First-principles data

According to rigid-ion Morse (force field), orthorhombic ordered Sn₀.₅Ge₀.₅O₂ [Cmmm, No. 65] ((001) in-plane biaxial strain of +1%, no out-of-plane cell relaxation) has a lowest ω_opt(Γ) (< 0 if imaginary) of 160.8 cm-1.

According to PBEsol, cubic BN [F4̄3m, No. 216] has a density of 3.510 g/cm3, a mean nearest-neighbour (NN) spacing of 1.562 angstrom, a cell length a of 3.608 angstrom and a shortest B–X distance (X any atom) of 1.562 angstrom. In experiments on it, the density is 3.48 g/cm³ (cubic, theoretical full density) and a = 3.615 Å (zinc blende, 295 K, single-crystal x-ray diffraction).